With r²SCAN+D3(BJ), we obtain for CCl₃F₃Ge (space group C2/m) (remark: doubtful) a conduction-band effective mass of 2.37 m_e.
Calculations on TaSn₂S₃Te₂Se (space group Cm) with MS0 (remark: doubtful: it includes the strain energy of another functional's geometry) yield a formation energy of -0.38 eV/atom.
Calculations on the Mg-Mn-Rh compound MgMnRh₂ (space group Fm-3m) with PET-OMat-S (machine-learned potential) (remark: not the ground state) yield a mean atomic volume of 14.2 Å³ per atom.
Calculations on Mg₄SSe₂Te (space group C222) (+1.6% strain applied along the [001] axis) with HSE yield a calculated min. direct gap of 3.286 eV.
With LDA, we obtain for wurtzite-stannite Cu2ZnGeS4 (space group Pmn21) (remark: doubtful: it includes the strain energy of another functional's geometry) a formation energy of -0.53 eV/atom.
Calculations on Hf₃SSe₃Te₂ (space group Cm) with r²SCAN+rVV10 yield a minimum first-shell coordination distance d_min of S of 2.531 Å and a maximum first-shell bond length around sulfur of 2.547 Å.
With TM, we obtain for MgHgGe₂P₄ (space group I-4) (uniaxially strained by +2.4% along [001], zero transverse strain) a calculated min. direct gap of 1.183 eV.
Calculations on Ni₃Sb₂ (nickel antimonide) (space group Ibam) (same cell size and shape as Pd₃Sb₂) with BEEF-vdW yield a DOS within ~0.2 eV of EF of 0.564 states/eV per atom.
With HSE, we obtain for Y2Ni3TlGe4 (space group P-4m2) a mean atomic volume of 17.3 Å³ per atom.
Calculations on WPdTe₃Se (space group P3m1) with GGA-PBEsol yield an elastic modulus C33 of 29.77 GPa, an elastic modulus C44 of 12.65 GPa, a VRH Poisson's ratio of 0.303, a polycrystalline P-wave velocity of 2.624 km/s, an isotropic aggregate VS of 1.395 km/s and an elastic Debye temperature θD of 161.8 K.
Calculations on InSiO₃ (space group P-31m) (-2% strain applied along the [1-100] axis) with PET-OMAD-S (machine-learned potential) yield a total energy per atom referenced to zero strain of 2.918 meV/atom and a uniaxial tensile stress (negative in compression) of -3.506 GPa.
With RPA@PBEsol, we obtain for the Hf-Os-In compound Hf₂OsIn (space group P4/mmm) (remark: doubtful: it includes the strain energy of another functional's geometry) a formation energy of -0.35 eV/atom.
Calculations on the Co-Mn-Al compound Co₂MnAl₄ (space group I4mm) with GGA-PBEsol (remark: not the ground state; doubtful) yield a lowest ω_opt(Γ) (< 0 if imaginary) of 90.99 cm^-1.
With rev-vdW-DF2, we obtain for Hf₃S₃Se₂Te (space group P3m1) a mean atomic volume of 24.1 Å³ per atom.
Calculations on Cd₂Al₂SiGeO₈F₂ (space group C2) with HSE yield a mean atomic volume of 11.0 Å³ per atom.
With revTPSS, we obtain for Ca₂CdO₃ (calcium cadmium oxide) (space group C2/m) (remark: doubtful: it includes the strain energy of another functional's geometry) an E − E(Immm ordering) of 1.505 meV/atom.
Calculations on MgTa₂S₄ (magnesium tantalum sulfide) (space group Imm2) (pressure: 4 GPa) with HSE yield a calculated min. direct gap of 0.921 eV.
With WC, we obtain for the Mn-Ta compound Mn₅Ta (space group P-62m) a DOS within ~0.2 eV of EF of 1.087 states/eV per atom, a spin polarisation of the electronic states near the Fermi level of -21.44 % and a largest atomic spin magnetic moment of 3.298 μB.
With BLYP, we obtain for Pd6In2SnSb (space group P-6m2) (remark: doubtful: it includes the strain energy of another functional's geometry) a formation energy of -0.24 eV/atom.
Calculations on the Ti-Pd-Ni-Ga compound TiPdNiGa (space group F-43m) with GGA-PBEsol yield a lowest ω_opt(Γ) (< 0 if imaginary) of 89.38 cm^-1.
With sX-LDA, we obtain for Bi₂Se₃ (bismuth selenide) (space group C2/m) a calculated band gap of 0.76 eV. As measured, Bi2Se3 (quintuple-layer structure, R-3m) has a band gap of 0.3 eV (ARPES).
Calculations on SrReTeO₆ (space group P312) with GGA-PBEsol yield a bulk modulus of 89 GPa.
Calculations on TiZr3S4Se4 (space group P3m1) (-1% uniaxial strain along [1-100]) with HSE06+D3 yield a mean lateral strain ε_lat of 0.173 %.
Calculations on the Mg-Au-Zn compound MgAu₅Zn₂ (space group I4/mmm) with vdW-DF3-opt2 yield a DOS within ~0.2 eV of EF of 0.231 states/eV per atom.
With MS2, we obtain for B-tantalum pentoxide (space group C2/c) (+1% biaxial strain parallel to (100)) a calculated min. direct gap of 3.484 eV. As measured, unstrained Ta2O5 (Amm2) has a band gap of 4.0 eV (powder, diffuse reflectance).
With LAK, we obtain for the Sc-Zr-Pd compound Sc₂ZrPd (space group P4/mmm) (+0.5% biaxial strain parallel to (001)) an average Fermi velocity of 3.092 10⁵ m/s.
With r²SCAN, we obtain for HgCdSTe (space group R3m) (+1% biaxial strain in the (0001) plane) (remark: without LO-TO splitting) a highest-frequency Γ mode without LO–TO splitting of 254 cm^-1.
With r²SCAN, we obtain for CoPt6Ni (space group P4/mmm) a DOS within ~0.2 eV of EF of 1.077 states/eV per atom, a spin polarisation of the electronic states near the Fermi level of -30.16 %, a largest atomic spin magnetic moment of 2.290 μB and an orbital magnetic moment μL of the most magnetic species of 0.052 μB.
With HSE, we obtain for SrScS₂ (strontium scandium sulfide) (space group R-3m) a formation energy of -2.10 eV/atom.
With v2-sregTM, we obtain for Rb₂TlAs (rubidium thallium arsenide) (space group Amm2) (remark: doubtful) a conduction-band effective mass of 0.86 m_e.
With vdW-DF3-opt2, we obtain for the Ti-Ir-Al compound Ti₅Ir₆Al (space group Immm) a DOS within ~0.4 eV of EF of 0.665 states/eV per atom.
Calculations on HfVMo2N4 (space group P3m1) (-0.5% biaxial strain in the (0001) plane) with GGA-PBEsol (remark: doubtful: the average over energy may be far from the value at the Fermi level itself, and can even change the other way) yield a DOS within ~0.2 eV of EF of 0.440 states/eV per atom.